Cu1 O1 [P6₃/mmc, hexagonal], +2% biaxial strain parallel to (0001); PBE+D3(BJ); atomic volume 12.7 Å³/atom; vs measured: unstrained Cu1 O1 (C2/c): volume 10.13 Å³/atom (diffraction)
Cl4 Ti1 [P2/c, monoclinic], same cell size and shape as HfCl₄; PBE+D3(BJ) (remark: without LO-TO splitting); highest-frequency Γ mode without LO–TO splitting 438 1/cm
ordered ZnS₀.₇₅Te₀.₂₅ [P3m1, trigonal]; MACE-MPA-0 (machine-learned potential); heat of formation -0.68 eV per atom
Ga2AlP2Sb [Imm2], -0.75% biaxial strain in the (001) plane; DFT (PBEsol); me* 0.16 m₀